In experiments on HFeO2 (Cmcm), the formation enthalpy is -1.424 eV/atom (powder, 298.15 K, acid-solution calorimetry). According to PBE, HFeO<sub>2</sub> in Cmcm (relaxed from Cmcm) has an E<sub>f</sub> of -1.1 eV atom⁻¹.

According to PBEsol, AlNiCo<sub>2</sub> in I4/mmm has an E<sub>f</sub> of -0.3 eV atom⁻¹.

At the LDA level, Pb2ZrTiO6 in Amm2 shows an E<sub>f</sub> of -2.7 eV atom⁻¹.

According to PBEsol, NbCoO<sub>4</sub> in Cmmm has an E<sub>f</sub> of -2.0 eV atom⁻¹.

According to PBEsol, Al<sub>2</sub>BiScO<sub>6</sub> in R3 has an E<sub>f</sub> of -2.7 eV atom⁻¹.

Experimentally, NaOH (Cmcm) has a formation enthalpy of -427 kJ/mol, or -1.48 eV/atom (298 K). According to PBEsol, NaOH in Pbcm has an E<sub>f</sub> of -1.4 eV atom⁻¹.

At the r2SCAN level, W<sub>2</sub>Ni in Fm-3m (remark: doubtful: it includes the strain energy of another functional's geometry) shows an E<sub>f</sub> of 0.8 eV atom⁻¹.

According to SCAN, ordered In<sub>0.25</sub>Ga<sub>0.75</sub>As in P3m1 (remark: doubtful: it includes the strain energy of another functional's geometry) has an E<sub>f</sub> of -0.3 eV atom⁻¹.

At the PBE level, Al<sub>4</sub>Co<sub>2</sub>MoW in Pmm2 (remark: not the ground state) shows an E<sub>f</sub> of -0.1 eV atom⁻¹.

At the r²SCAN+rVV10 level, Pb₄SSeTe₂ in P4/mmm, No. 123 shows an E<sub>f</sub> of -0.5 eV atom⁻¹.

At the WC level, Sr3HfZrO7 in I4mm (remark: doubtful: it includes the strain energy of another functional's geometry) shows an E<sub>f</sub> of -3.4 eV atom⁻¹.

According to PBE, HgPbS<sub>2</sub> in P3m1 has an E<sub>f</sub> of -0.2 eV atom⁻¹.

At the PBE level, Hf3TaN4 in R-3m shows an E<sub>f</sub> of -1.5 eV atom⁻¹.

According to LDA, InBSF<sub>4</sub> in F-43m has an E<sub>f</sub> of -2.1 eV atom⁻¹.

According to PBEsol, Tl<sub>2</sub>V<sub>3</sub>Sc<sub>3</sub>C<sub>2</sub> in P-4m2 (remark: doubtful: it includes the strain energy of another functional's geometry) has an E<sub>f</sub> of -0.3 eV atom⁻¹.

At the PET-MAD-S 1.6 (machine-learned potential) level, K<sub>2</sub>GeWF<sub>12</sub> in Cmmm shows an E<sub>f</sub> of -2.9 eV atom⁻¹.

At the revPBE level, WMg<sub>3</sub>S<sub>6</sub> in Fm-3m (remark: doubtful: it includes the strain energy of another functional's geometry) shows an E<sub>f</sub> of -0.2 eV atom⁻¹.

At the PET-OMAD-S (machine-learned potential) level, In3Sb2As in I-4m2 shows an E<sub>f</sub> of -0.1 eV atom⁻¹.

As measured, Ni3Ti (P63/mmc) has a formation enthalpy of -140.3 kJ/mol. At the revPBE level, γ′-Ni<sub>3</sub>Ti shows an E<sub>f</sub> of -0.5 eV atom⁻¹.

At the PBEsol level, ZnMnSe<sub>2</sub> in Cm shows an E<sub>f</sub> of -0.5 eV atom⁻¹.

According to MACE-MPA-0 (machine-learned potential), MnLaSi<sub>2</sub> in P4/mmm has an E<sub>f</sub> of -0.3 eV atom⁻¹.

At the PBE level, C<sub>3</sub>Si<sub>5</sub> in P3m1 shows an E<sub>f</sub> of 0.1 eV atom⁻¹.

At the PBEsol level, BaSrNBr in R3m shows an E<sub>f</sub> of -1.4 eV atom⁻¹.

At the PET-MAD-S 1.6 (machine-learned potential) level, Al<sub>2</sub>InSc<sub>3</sub>N<sub>6</sub> in P4mm shows an E<sub>f</sub> of -1.5 eV atom⁻¹.